Simulation summary

LiS (P-62m); PW91; atomic volume: 17.4 A^3/atom
HgZnS2 (P63mc), +1.6% uniaxial strain along [11-20]; DFT-r2SCAN; atomic volume: 22.7 A^3/atom
MoP (P63/mmc); PET-OMat-S (machine-learned potential); atomic volume: 14.5 A^3/atom; vs experiment: MoP (P-6m2): volume 14.35 Å³/atom (diffraction)
InAlO$_{3}$ (R3c), +0.75% biaxial strain in the (0001) plane; DFT-PBEsol; atomic volume: 10.3 A^3/atom
MnP-type platinum monosilicide, -0.8% uniaxial strain along [001]; PET-OMAD-S (machine-learned potential); atomic volume: 14.8 A^3/atom; vs experiment: unstrained PtSi (Pnma): volume 14.95 Å³/atom (diffraction)
Sn$_{5}$Ge$_{7}$ (C2), -1.5% biaxial strain in the (010) plane; DFT-PBEsol; atomic volume: 23.7 A^3/atom
fluorite-type gold dialuminide; DFT-PBEsol; atomic volume: 18.0 A^3/atom; vs experiment: volume 18.00 Å³/atom (diffraction)
ordered InSe$_{0.25}$S$_{0.75}$ (Pm); DFT-r2SCAN; atomic volume: 25.6 A^3/atom